{"compound": "Hg7S5SeTe", "space_group": "R3m, No. 160", "method": "mBEEF", "calculated band gap [eV]": 0.00}
{"compound": "α-V2O5", "space_group": "Pmmn", "system": "+1.5% uniaxial strain along [010]", "method": "PBEsol+DMFT", "max. long-lived d moment (PM state) [μB]": 0.059, "max. instantaneous d moment [μB]": 1.462}
{"compound": "chlorine monofluoride (ClF)", "space_group": "P2_1/c, No. 14", "system": "at 6 GPa", "method": "HSE06+BSE", "binding energy of the lowest Q = 0 exciton [eV]": 1.751}
{"compound": "Ga2SeS", "space_group": "R3m", "system": "+0.5% uniaxial strain along [1-100]", "method": "TASK", "calculated band gap [eV]": 2.28}
{"compound": "ScS2", "space_group": "C2/m, No. 12", "system": "on the lattice of LuS2", "method": "r²SCAN", "calculated band gap [eV]": 1.80}
{"compound": "HfAg2Rb2S4", "space_group": "C222, No. 21", "method": "PBEsol", "direction-averaged hole mass mh (harmonic mean) [mₑ]": 0.838, "Voigt–Reuss–Hill shear modulus [GPa]": 13.05, "aggregate Young's modulus Y (VRH) [GPa]": 33.69, "Poisson's ratio (Voigt–Reuss–Hill average)": 0.290, "longitudinal acoustic velocity (polycrystalline average) [km/s]": 3.020}
{"compound": "TiSi3C4", "space_group": "R3m, No. 160", "method": "HSEsol", "calculated Eg^dir [eV]": 2.310}
{"compound": "Ga2AsN", "space_group": "Pmc2_1, No. 26", "method": "PET-OMat-S (machine-learned potential)", "mixing energy relative to GaN and GaAs in the P63mc structure [meV atom⁻¹]": 214.3}
{"compound": "SnAgPd2", "space_group": "Fm-3m, No. 225", "method": "LDA", "calculated band gap [eV]": 0.00}
{"compound": "RhPtW", "space_group": "P4/nmm, No. 129", "method": "PET-OMat-S (machine-learned potential)", "bulk modulus B0 [GPa]": 244}
{"compound": "MoV3", "space_group": "Fm-3m, No. 225", "method": "PBEsol", "density of states N(E) averaged over approximately EF ± 0.4 eV [states/eV per atom]": 1.366, "maximum zone-centre vibrational frequency of the computational cell [1/cm]": 287.9, "enthalpy of mixing ΔH_mix with respect to pure Im-3m molybdenum and Im-3m vanadium [meV atom⁻¹]": -63.62}
{"compound": "calcium stannate (CaSnO3)", "space_group": "Imma, No. 74", "method": "PET-OMat-S (machine-learned potential)", "relative energy E_rel (reference: R-3 structure) [meV atom⁻¹]": 44.33}
{"compound": "luzonite-type Ga3InN4", "system": "+2% uniaxial strain along [110], other dimensions held", "method": "CAM-B3LYP", "calculated band gap [eV]": 4.86, "experiment": "Ga3InN4 (alloy, P63mc): band gap = 2.55 eV (film, 105 nm, 295 K, optical transmission)"}
{"compound": "Ca2MgNBi", "space_group": "P4/mmm", "method": "PBEsol", "bulk modulus B0 [GPa]": 64}
{"compound": "Sr2BaS3", "space_group": "P-3m1, No. 164", "method": "r²SCAN", "frequency of the lowest Γ-point optical mode (negative values denote imaginary frequencies) [1/cm]": 74.40, "isotropic average of the lattice thermal conductivity tensor at 300 K [W/(m·K)]": 5.251, "lattice thermal conductivity perpendicular to the c axis at 300 K [W/(m·K)]": 5.224, "κL,c(300 K) [W/(m·K)]": 5.305, "Tr(κL)/3 at 300 K with zero isotopic mass variance [W/(m·K)]": 5.281}
{"compound": "Cu2Au3V", "space_group": "P4/mmm, No. 123", "system": "on the lattice of VPd3Cu2", "method": "HSE06", "density of states N(E) averaged over approximately EF ± 0.2 eV [states/eV per atom]": 0.425}